Formula, Symmetry, System, expt., Theory, Remark, Result
monoclinic In4 O8 Sn1, "C2/m, #12", -0.8% uniaxial strain along [001], -, r2SCAN meta-GGA, -, length of lattice vector b 3.341 Å; lattice parameter c 10.27 Å; mass per unit volume 6.251 g/cm^3; ⟨d_NN⟩ 2.051 Å; smallest first-neighbour distance of tin 2.009 Å; longest Sn bond length in the first coordination shell 2.130 Å
monoclinic Bi1 Cd1 Ga1 Se2 Te2, "C2, #5", -, -, DFT (PBEsol), doubtful, length of lattice vector b 8.616 Å
orthorhombic Be1 Cl3 Rb1, "Cmc2_1, #36", -, -, r2SCAN meta-GGA, doubtful: two programs disagree under PBEsol, length of lattice vector b 13.58 Å
orthorhombic Al1 N2 Sc1, "Pmc2_1, #26", +1.5% uniaxial strain along [010], -, DFT (PBEsol), doubtful, length of lattice vector b 6.193 Å; lattice parameter c 4.421 Å; longest Al bond length in the first coordination shell 2.021 Å; average lateral strain -0.996 %
triclinic P3 Sb1, "P1, #1", -, -, rVV10, doubtful, length of lattice vector b 4.429 Å; lattice parameter c 5.815 Å
CuMoO4-III, P-1, -1.5% biaxial strain in the (010) plane, "CuMoO4 (P-1): a = 4.737, b = 4.872, c = 5.864 Å (crystal structure determination, on the paper's own axes)", r2SCAN meta-GGA, not the ground state, length of lattice vector b 4.921 Å; lattice parameter c 5.787 Å; mass per unit volume 5.658 g/cm^3; ⟨d_NN⟩ 1.827 Å; smallest first-neighbour distance of molybdenum 1.754 Å; longest Mo bond length in the first coordination shell 2.321 Å
monoclinic selenium(IV) fluoride, "P2_1, #4", at 0.5 GPa, -, rVV10, -, length of lattice vector b 5.279 Å; lattice parameter c 5.553 Å; mass per unit volume 3.392 g/cm^3; ⟨d_NN⟩ 1.813 Å; smallest first-neighbour distance of selenium 1.744 Å
GeO, Imm2, -, -, r2SCAN+rVV10, doubtful, length of lattice vector b 12.97 Å
monoclinic Re3 S5 Te1, "Cm, #8", -, -, rVV10, doubtful, length of lattice vector b 9.711 Å
monoclinic Cu1 In4 Sb1, "C2/m, #12", -, -, DFT (PBEsol), doubtful, length of lattice vector b 11.79 Å
monoclinic Hg1 N2, "C2/m, #12", -, -, r2SCAN meta-GGA, doubtful, length of lattice vector b 5.854 Å; lattice parameter c 7.589 Å
orthorhombic dipotassium diselenide, "Immm, #71", -, -, DFT (PBEsol), doubtful, length of lattice vector b 6.334 Å
monoclinic F8 K1 Rb1 Sb2, "C2, #5", -, -, r2SCAN meta-GGA, doubtful: two programs disagree under PBEsol, length of lattice vector b 4.674 Å; lattice parameter c 7.814 Å